First-principles data

Formula; Space group; System; measured; Theory; Remark; Result
Al1 Co1 Cu1; P3m1, #156; using the CoAgAl cell parameters; -; DFT-PBE; -; total magnetic moment per atom 0.43 μB/atom
ordered NaIn0.5Al0.5; F-43m, #216; using the Na2InGa cell parameters; -; DFT-PBEsol; -; "mean NN distance 3.065 Å; average Al-site bond length (8 nearest neighbors) 3.065 Å"
ordered Si0.5Ge0.5; P63/mmc, #194; -; -; PW91; -; "electronic density of states near the Fermi level (within about 0.2 eV) 0.374 states/eV per atom; E − E(P3m1) 344.3 meV per atom"
ordered Mg0.5Zn0.5O; R-3m, #166; -; Mg0.5Zn0.5O (alloy, P63mc): band gap 4.5 eV (film); PBE+D3; -; computed minimum vertical band gap 2.929 eV
Co2 Pd1 Pt1; Pmmm, #47; -; -; DFT-PBEsol; -; "lattice parameter a 2.639 Å; b lattice parameter 3.671 Å; cell parameter along the c axis 5.282 Å; ρ_calc 13.61 g/cm^3; mean NN distance 2.615 Å"
Na3SbO4 (sodium orthoantimonate); P-43n, #218; -; Na3SbO4 (P2/c): volume 12.21 Å³/atom (diffraction); PW91; -; volume per atom 15.9 Å³/atom
C2 Ta1 Zr1; P4/mmm, #123; -; -; PW91; -; "electronic density of states near the Fermi level (within about 0.2 eV) 0.288 states/eV per atom; mean magnitude of the group velocity on the Fermi surface 7.451 10⁵ m/s"
C1 Ti1 V1; P3m1, #156; -; -; PET-OMat-S (machine-learned potential); -; bulk modulus K 174 GPa
Cd3 P1 Sb1; Pmm2, #25; -; -; PET-MAD-S 1.6 (machine-learned potential); without LO-TO splitting; highest phonon wavenumber at q = 0 (without LO–TO splitting) 228 1/cm
TaC (tantalum carbide); P3m1, #156; -; TaC (Fm-3m): volume 11.04 Å³/atom (diffraction); DFT-PBEsol; -; volume per atom 13.6 Å³/atom
Re3B; Cmcm; +1% uniaxial strain along [100]; -; DFT-PBE; -; "d_max from B to its first coordination shell 2.253 Å; mean transverse normal strain -0.309 %"
HfNi3; P63/mmc; -; -; vdW-DF-cx; -; electronic density of states near the Fermi level (within about 0.4 eV) 0.198 states/eV per atom
Hf2 N3 Zr2; R3m, #160; -; -; PET-OMat-S (machine-learned potential); -; bulk modulus K 194 GPa
AlNbO4 (aluminum niobate); Imm2, #44; -; -; DFT-PBE; -; ΔEf -2.82 eV/atom
FePI; Pmn21; -; -; LDA (VWN); -; computed minimum vertical band gap 0.760 eV
ordered Ta0.25Nb0.75N; C2, #5; ordering with C2 symmetry, 50% of pairs unlike; -; DFT-PBE; -; electronic density of states near the Fermi level (within about 0.4 eV) 0.109 states/eV per atom
ordered Mg0.5Zn0.5SiO3; R3, #146; -; -; DFT-r2SCAN; -; directional harmonic mean hole mass ⟨1/mh*⟩⁻¹ 2.151 m₀
CoBr2; -; sheet; -; DFT-PBEsol; -; work function φ 5.67 eV
As1 Cl1 Ta1; R3m, #160; under 1 GPa pressure; -; PBE+D3(BJ); -; (V − V0)/V0 -1.915 %
Ca3 S2 Se1; P-6m2, #187; -; -; PET-MAD-S 1.6 (machine-learned potential); -; ΔEf -2.35 eV/atom
Hf2 N4 W1 Zr1; P3m1, #156; under 5 GPa pressure; -; PET-OMat-S (machine-learned potential); -; volume per atom 11.5 Å³/atom
Ag1 Zr2; I4/mmm, #139; -; volume 21.08 Å³/atom (diffraction); PET-OMat-S (machine-learned potential); -; volume per atom 21.5 Å³/atom
Ag2VO2F; P-1; -; -; PBE+U; -; maximum spin magnetic moment on a single atom 1.880 μ_B
Se1 Te1 W1; -; 2D sheet; -; DFT-PBEsol; doubtful; electron affinity (EA) 3.86 eV
As3 In4 N1; Pmm2, #25; biaxially strained by +1% in the (010) plane; -; DFT (LDA); -; "strain-induced change in total energy 1.739 meV per atom; mean in-plane stress σ∥ (positive = tensile) 1.261 GPa"
K1 Mo2 O4; Fd-3m, #227; -; -; MACE-MPA-0 (machine-learned potential); not the ground state; lowest q = 0 optical phonon frequency ν_opt (minus sign if imaginary) -132.4 1/cm
MnS2 (manganese disulfide); Fd-3m, #227; moments aligned ferromagnetically; -; DFT-HSE06; -; total magnetic moment per atom 1.00 μB/atom
NbTiSi4; C2/m; +1.5% biaxial strain in the (001) plane; -; DFT-PBEsol; -; volume per atom 14.7 Å³/atom
Al8 Cu2 Ni1 Ti1; P422, #89; biaxially strained by -1.2% in the (110) plane; -; SevenNet-l3i5 (machine-learned potential); -; "strain-induced change in total energy 1.408 meV per atom; mean in-plane stress σ∥ (positive = tensile) -1.214 GPa"
ordered Ta1.5Nb0.5TiC3; C2, #5; -; -; DFT-PBE; -; "shortest bond length from C to its first coordination sphere 2.180 Å; d_max from C to its first coordination shell 2.252 Å"
half-Heusler lithium zinc phosphide; -; biaxially strained by +2% in the (001) plane; -; DFT-PBE; -; "ρ_calc 3.522 g/cm^3; mean NN distance 2.511 Å; shortest bond length from Zn to its first coordination sphere 2.511 Å; d_max from Zn to its first coordination shell 2.511 Å"
Al1 N4 Sc2 Y1; P2/m, #10; -; -; DFT-HSE06; -; computed band gap 1.30 eV